Computed values

Crystal & Symmetry & System & Method & Remark & Volume [Å³ per atom] & measured \\
\hline
spinel CdY$_2$Se$_4$ & - & - & MACE-MPA-0 (machine-learned potential) & - & 29.9 & - \\
MnFe2Ni9 & P-3m1 & +0.75% biaxial strain in the (0001) plane & PBEsol & - & 10.8 & - \\
ordered Sn$_{0.5}$Ge$_{0.5}$ & F$\bar{4}$3m & - & GFN1-xTB (tight binding) & - & 28.3 & - \\
TaYLa$_2$O$_7$ & Cmmm & at p = 2.5 GPa & PBEsol & - & 14.2 & - \\
Sn2Ge5Si5 & P3m1 & +2% uniaxial strain along [11-20] & PBE & - & 24.6 & - \\
ZrSiN$_2$ & P4/mmm & - & MACE-MPA-0 (machine-learned potential) & - & 11.3 & - \\
Cd5HgSe3Te3 & Cm & +0.5% uniaxial strain along [100] & r2SCAN & - & 32.2 & - \\
B$_3$NPAs & P3m1 & - & r2SCAN & - & 10.4 & - \\
ScTaO4 & Cmc21 & at 5 GPa & r2SCAN & - & 12.2 & - \\
Rb4CdAsP & R3m & - & r²SCAN+D3(BJ) & - & 40.8 & - \\
Ba2SrZr2SnO9 & P3m1 & +1% biaxial strain in the (0001) plane & PBE & - & 15.0 & - \\
Ag2Sb2S3Te3 & Cm & - & MACE-MPA-0 (machine-learned potential) & doubtful: it relaxed to a cell whose proportions differ from the given one's by over 8% & 31.2 & - \\
Mg2SSe & P3m1 & - & PET-OMat-S (machine-learned potential) & - & 25.0 & - \\
baddeleyite (zirconia) & - & - & SevenNet-l3i5 (machine-learned potential) & - & 12.2 & volume = 11.72 Å³/atom (diffraction) \\
zincblende aluminum phosphide & F$\bar{4}$3m & - & r2SCAN & - & 20.5 & - \\
ordered KCl$_{0.2}$Br$_{0.8}$ & I4/mmm & - & SevenNet-l3i5 (machine-learned potential) & - & 36.8 & - \\
Sn2ZnO3 & P4/nmm & - & MACE-MPA-0+D3(BJ) (machine-learned potential) & - & 17.0 & - \\
SnO2 & P3221 & - & SevenNet-0+D3(BJ) (machine-learned potential) & - & 15.8 & SnO2 (P42/mnm): volume = 11.92 Å³/atom (diffraction) \\
manganese sulfide & Cmc2$_1$ & - & PBEsol & - & 19.4 & MnS (F-43m): volume = 21.95 Å³/atom (diffraction) \\
ordered Sc$_{0.75}$In$_{0.125}$Al$_{0.125}$N & Pmmm & - & PBE & - & 11.4 & - \\
InBAs$_2$ & P$\bar{4}$m2 & - & PBE & - & 20.9 & - \\
Au$_2$Sc$_3$CsTe$_6$ & C2/m & uniaxially strained by +1.5% along [010] & SevenNet-0 (machine-learned potential) & - & 31.6 & - \\
Sn$_2$Cu$_3$Au$_3$ & Amm2 & uniaxially strained by +3% along [100] & PBEsol & - & 16.5 & - \\
zincblende magnesium telluride & - & - & PBEsol & - & 33.4 & MgTe (P63mc): volume = 33.00 Å³/atom (diffraction) \\